Simulation summary

When tetragonal KNbO3 (+3.6% shear strain between [110] and [001]) is calculated with GW (G₀W₀@r²SCAN), the theoretical bandgap energy is 3.49 eV.
We ran r²SCAN on Nb3Ru (space group Pm-3n) (+0.5% uniaxial strain along [111]) and found that its theoretical bandgap energy is 0.00 eV.
When h-WO3 (space group P6/mmm) is calculated with AM05, the theoretical bandgap energy is 0.45 eV. Experiment gives WO3 (hexagonal, P6/mmm) a band gap of 2.74 eV (nanostructure, UV-vis diffuse reflectance).
When PdPtNi4B2 (space group Amm2) is calculated with r²SCAN, the theoretical bandgap energy is 0.00 eV.